Simulation summary

Compound & Symmetry & Case & Functional & Remark & Cell volume per atom [Å³/atom] & measured \\
\hline
Au10InBi & C2 & -0.5% biaxial strain in the (100) plane & GGA-PBE & - & 19.5 & - \\
Ga3 Hg1 & P6$_{3}$/mmc & - & GGA-PBEsol & - & 19.5 & - \\
Co2 Cu1 & C2/m & - & EAM (force field) & - & 11.4 & - \\
In2 S3 & P6$_{1}$ & - & PET-MAD-S 1.6 (machine-learned potential) & - & 26.3 & In2 S3 (R-3c): volume = 21.83 Å³/atom (diffraction) \\
Bi6 Ca2 Mn2 O13 & Pm & - & PBE+U & - & 16.2 & - \\
Cu3Au-type Pt$_{3}$Ni & - & - & GGA-PBE & not the ground state & 14.6 & - \\
Hg3 S1 Se1 Te1 & P3m1 & - & PBE+D3 & - & 30.2 & - \\
beta-quartz SiO$_{2}$ & - & +2% uniaxial strain parallel to [11-20] & non-SCC DFTB (tight binding) & - & 13.1 & unstrained SiO2 (P6222): volume = 13.23 Å³/atom (diffraction) \\
palmierite-type Ba$_{3}$Nb$_{2}$O$_{8}$ & - & +3% uniaxial strain parallel to [1-100] & MACE-MPA-0 (machine-learned potential) & - & 18.7 & unstrained Ba3Nb2O8 (R-3m): volume = 17.29 Å³/atom (diffraction) \\
rutile NbO$_{2}$ & - & - & GGA-PBE & - & 12.0 & NbO2 (I41/a): volume = 11.68 Å³/atom (diffraction) \\
Ni8Ge3Si & Imm2 & at 12 GPa & r²SCAN & - & 10.7 & - \\
Ga4 Na9 & Cmcm & +2% (001) biaxial strain & MACE-MPA-0 (machine-learned potential) & - & 27.5 & - \\
Nb2 S5 & Pmmn & - & GGA-PBEsol & - & 27.0 & - \\
Fe7 Mn1 & P2/m & +1% (001) biaxial strain & GGA-PBE & - & 11.6 & - \\
rocksalt NbN & - & - & r²SCAN & - & 10.7 & volume = 10.50 Å³/atom (diffraction) \\
zincblende VN & - & - & GGA-PBE & - & 11.1 & VN (Fm-3m): volume = 8.82 Å³/atom (293 K, diffraction) \\
Si2GeC & Cm & - & GGA-PBEsol & - & 15.0 & - \\
fluorite-type CoSi2 & Fm-3m & -0.5% uniaxial strain along [111] & DFT-LDA & - & 12.3 & unstrained CoSi2 (Fm-3m): volume = 12.87 Å³/atom (diffraction) \\
Co7 Gd4 Ge6 & Im-3m & - & PBE+U & - & 16.2 & - \\
Pt2 Si3 V1 & Pmc2$_{1}$ & +3% (001) biaxial strain & DFT-LDA & - & 14.5 & - \\
Lu1 Nb1 O4 & P-4m2 & - & PET-OMat-S (machine-learned potential) & - & 11.4 & - \\
K1 Te2 V1 & R3m & - & SevenNet-0 (machine-learned potential) & - & 31.1 & - \\
alpha-AlPO$_{4}$ & - & -2.4% (11-20) biaxial strain & GGA-PBE & - & 13.2 & unstrained AlPO4 (P3121): volume = 12.86 Å³/atom (diffraction) \\
Be1 Ge1 Pt2 & Fm-3m & - & GGA-PBE & - & 13.9 & - \\
In1 Se1 & I4/mcm & - & r²SCAN & - & 28.3 & - \\
layered hexagonal ScN & - & - & r²SCAN & - & 13.4 & ScN (Fm-3m): volume = 10.94 Å³/atom (diffraction) \\
KLaTiNbO6 & F-43m & -0.8% uniaxial strain along [111] & PET-MAD-S 1.6 (machine-learned potential) & - & 12.4 & - \\
hcp In & - & - & GGA-PBE & - & 27.8 & In (I4/mmm): volume = 26.02 Å³/atom (diffraction) \\
Os & P63/mmc & -2% uniaxial strain along [11-20] & PET-OMat-S (machine-learned potential) & - & 14.2 & unstrained Os (P63/mmc): volume = 13.99 Å³/atom (diffraction) \\
Ba2 La1 O6 Ru1 & R-3 & - & PET-OMat-S+D3(BJ) (machine-learned potential) & - & 15.8 & Ba2 La1 O6 Ru1 (P-1): volume = 15.59 Å³/atom (diffraction) \\
As2 Au3 In3 N2 & P4mm & - & GGA-PBEsol & - & 19.1 & - \\
cubic SrCl$_{2}$ & - & - & AM05 & - & 28.4 & volume = 28.30 Å³/atom (diffraction) \\